DFT results

We ran r2SCAN+rVV10 on La6CuTe2 (P-62m, no. 189) and found that its calculated density is 6.88 g cm⁻³. We ran r2SCAN on Y3In5S12 (P21/m, no. 11) and found that its hole effective mass along b is 1.2 m_0, its effective mass of holes at 19° to the ab-plane normal is 11 m_0 and its effective hole mass along a direction 19° from the a axis is 17 m_0. We ran r2SCAN+rVV10 on Tl3ScSb2Se6 (C2/m, no. 12) and found that its density of states effective mass for electrons is 0.58 m_0, its conduction band effective density of states N_c at 300 K is 1.1e+19 cm⁻³, its energy offset of the second conduction band from the first is 0.70 eV, its hole effective mass m_p* is 0.75 m_0, its DOS effective mass m*_DOS (holes) is 0.89 m_0 and its effective DOS N_v (T = 300 K) is 2.1e+19 cm⁻³. We ran r2SCAN on La2Ag2Ga3 (C2/m, no. 12) and found that its bare plasma frequency ω_pl is 3.30 eV, its rms band velocity at the Fermi level is 3.98 ×10⁵ m/s, its electrical resistivity times electron MFP is 19.7 ×10⁻¹⁶ Ω m², its smallest principal plasma frequency is 2.95 eV, its ω_p,max is 3.64 eV and its product of resistivity and electron mean free path along the most favourable axis is 16.2 ×10⁻¹⁶ Ω m². When Ag6Si (P4/mmm, no. 123) is calculated with r2SCAN, the compression modulus is 97 GPa. When PdPt3Si2 (Pmc21, no. 26) is calculated with r2SCAN, the bulk resistivity times mean free path along the axis where the product is largest is 53.6 ×10⁻¹⁶ Ω m². When LiTl2CrBr6 (P21/c, no. 14) is calculated with r2SCAN+U+rVV10, the energy above hull (E_hull) is 21 meV atom⁻¹, the calculated density is 5.75 g cm⁻³ and the formation energy E_f calculated with spin–orbit coupling (SOC) is -1.076 eV atom⁻¹. When Lu2FeAl4Ge2 (I4/mmm) is calculated with r2SCAN, the absolute value of eQV_zz/h at the germanium nucleus is 11.3 MHz and the highest Ge NQR frequency is 1.89 MHz. We ran r2SCAN on Ag3RhF6 (C2/m, no. 12) and found that its n(Ag 4d) per atom summed over filled states is 9.9, its normalized first moment of the occupied Ag 4d projected density of states about the VBM is -1.72 eV, its n(Rh 4d) per atom summed over filled states is 7.1, its normalized first moment of the occupied Rh 4d projected density of states about the VBM is -1.95 eV, its n(F 2p) per atom summed over filled states is 5.6 and its normalized first moment of the occupied F 2p projected density of states about the VBM is -4.74 eV. When LaZn11 (I41/amd, no. 141) is calculated with r2SCAN, the elastic stiffness constant C11 is 174 GPa, the elastic stiffness constant C12 is 49.6 GPa, the elastic stiffness constant C13 is 50.7 GPa, the elastic stiffness constant C33 is 176 GPa, the elastic stiffness constant C44 is 53.0 GPa and the elastic stiffness constant C66 is 57.2 GPa. We ran r2SCAN on Ba2Ca2Mg15 (R-3m, no. 166) and found that its compression modulus is 29 GPa. We ran r2SCAN+U on Cu3Ga2(SeO3)6 (P21/c, no. 14) and found that its Se–O nearest-neighbor distance is 1.69 angstrom, its Ga–O nearest-neighbor distance is 1.92 angstrom and its Cu–O nearest-neighbor distance is 1.94 angstrom. When Cs3MoS3 (C2/m, no. 12) is calculated with r2SCAN+rVV10, the closest Mo–Mo contact distance is 2.29 angstrom, the Mo–S nearest-neighbor distance is 2.31 angstrom and the Cs–S nearest-neighbor distance is 3.34 angstrom. When TiAgZn2 (P4/mmm) is calculated with r2SCAN, the compression modulus is 112 GPa. We ran r2SCAN on SrCa2S3 (P-3m1, no. 164) and found that its EFG V_zz (Sr) is -1.49 ×10²¹ V/m², its η of the EFG at Sr is 0.00, its absolute value of eQV_zz/h at the strontium nucleus is 11.0 MHz, its highest Sr NQR frequency is 1.83 MHz, its EFG V_zz (Ca) is 0.26 ×10²¹ V/m² and its η of the EFG at Ca is 0.00. We ran r2SCAN+rVV10 on RbOsH2Cl8 (P-1, no. 2) and found that its n(Cl 3p) per atom summed over filled states is 5.3 and its normalized first moment of the occupied Cl 3p projected density of states about the VBM is -2.04 eV. When TlInCl2 (Amm2, no. 38) is calculated with r2SCAN+rVV10, the EFG V_zz (Tl) is 6.85 ×10²¹ V/m², the η of the EFG at Tl is 0.11, the EFG V_zz (In) is -9.47 ×10²¹ V/m², the η of the EFG at In is 0.19, the absolute value of eQV_zz/h at the indium nucleus is 177 MHz and the highest In NQR frequency is 29.4 MHz. We ran HSE06 on Cr2ZrTe4 (C2/m, no. 12) and found that its calculated bandgap is 0.0 eV. We ran r2SCAN on MoFeIr2 (I4/mmm, no. 139) and found that its color coordinate L* is 82, its a* value is 1, its CIELAB b* (+ yellow, − blue) is -2 and its chroma (C*_ab) is 2. We ran r2SCAN on RbK3(TeO3)2 (P321) and found that its Te–O nearest-neighbor distance is 1.86 angstrom, its K–O nearest-neighbor distance is 2.72 angstrom and its Rb–O nearest-neighbor distance is 2.95 angstrom. When MgV5O12 (P1, no. 1) is calculated with r2SCAN+U, the depth of the opposite-spin VBM below the overall VBM is 1.69 eV and the spin splitting between the conduction band edges is 0.27 eV. When La3SbPO (P21/m, no. 11) is calculated with r2SCAN+rVV10, the real part of the relative permittivity at 633 nm is 7.7 and the imaginary permittivity ε″ at 633 nm is 5.5. When RbK2PtO2 (Pnnm, no. 58) is calculated with r2SCAN, the ∂E_g/∂p is -14.2 meV/GPa, the calculated slope of E_g versus the natural logarithm of volume is 0.36 eV, the calculated volume deformation potential of the minimum direct band gap is 0.22 eV, the logarithmic derivative of the magnetic moment with respect to volume is 0.11 and the bulk modulus (K) is 25.3 GPa. We ran r2SCAN on Zr4FeRh (P4/mcc, no. 124) and found that its DOS(E_F) is 0.90 per eV per atom. We ran r2SCAN on Ca2PtSi3 (Fmmm, no. 69) and found that its reflectivity at 450 nm is 39 %, its reflectivity at 550 nm is 40 %, its reflectivity at 633 nm is 37 % and its reflectivity at 650 nm is 36 %. When Na2Cd2F7 (Cmmm, no. 65) is calculated with r2SCAN, the volume is 14 A^3/atom. Experiment gives AgBiS2 (P-3m1) a volume of 22.79 Å³/atom (diffraction). When AgBiS2 (C2/c) is calculated with r2SCAN, the volume is 24 A^3/atom. We ran r2SCAN+rVV10 shifted to the HSE06 gap on MgMoTeO6 (P21212) and found that its long-wavelength refractive index is 2.12, its high-frequency dielectric constant is 4.49, its n at 589 nm is 2.19, its long-wavelength Δn is 0.214, its birefringence (λ = 589 nm) is 0.249 and its Abbe number V_d is 22. When HfZrS (C2/m, no. 12) is calculated with r2SCAN, the bulk resistivity times mean free path along the axis where the product is largest is 36.1 ×10⁻¹⁶ Ω m². When Cs2BeTe2 (Ibam, no. 72) is calculated with r2SCAN+rVV10, the mean net atomic charge of Cs from Bader analysis is 0.75 e, the mean net atomic charge of Be from Bader analysis is 1.52 e and the mean net atomic charge of Te from Bader analysis is -1.51 e. When CsCuBrF2 (Cmcm) is calculated with r2SCAN, the density of states effective mass for electrons is 5.4 m_0, the conduction band effective density of states N_c at 300 K is 3.2e+20 cm⁻³, the energy of the next same-spin conduction band above the lowest conduction band is 4.50 eV, the hole effective mass m_p* is 1.1 m_0, the DOS effective mass m*_DOS (holes) is 4.0 m_0 and the effective DOS N_v (T = 300 K) is 2e+20 cm⁻³. When YbHgPb (P63/mmc, no. 194) is calculated with r2SCAN, the EFG V_zz (Pb) is -2.80 ×10²¹ V/m² and the η of the EFG at Pb is 0.00.